Simulation summary

KInCl4 (I-4) / LDA / volume 26.9 Å³/atom
Ca2Bi2AlBO8 (Cm) / PBEsol / volume 13.7 Å³/atom
TaS2 (R-3m) / r2SCAN+D3(BJ) / volume 19.7 Å³/atom [measured: TaS2 (Fmm2): volume 35.06 Å³/atom (diffraction)]
w-BN (P63mc), -1.5% uniaxial strain along [11-20] / non-SCC DFTB (tight binding) / volume 6.3 Å³/atom [measured: unstrained BN (F-43m): volume 5.91 Å³/atom (diffraction)]
TaTi2Mo9 (Immm) / EAM (force field) / volume 16.1 Å³/atom
PbSn2ZnS4 (Cm) / HSEsol / volume 24.3 Å³/atom
BaSbAs (Amm2) / PBEsol / volume 31.1 Å³/atom
ZrPd2Zn (I4/mmm) / HISS / volume 16.0 Å³/atom
lanthanum yttrium oxide (LaYO3) (P-6m2) / LDA / volume 19.8 Å³/atom
Nb8Cu (I4/mmm) / PBEsol / volume 16.9 Å³/atom
Ta3Ti2 (I4/mmm) / PET-OMat-S (machine-learned potential) (remark: doubtful: it relaxed to a cell whose proportions differ from the given one's by over 8%) / volume 17.8 Å³/atom
WZ aluminum arsenide / GFN1-xTB (tight binding) / volume 21.7 Å³/atom [measured: AlAs (F-43m): volume 22.67 Å³/atom (diffraction)]
Al3As2P (P3m1) / PBEsol / volume 22.0 Å³/atom
Ga3PAs2 (I-4m2), +2.4% isotropic strain within the (001) plane / vdW-DF-cx / volume 23.2 Å³/atom
PbSnS2 (R-3m) / r2SCAN+rVV10+SOC / volume 25.0 Å³/atom
Rh3CuAl4 (P4/mmm) / r2SCAN / volume 13.1 Å³/atom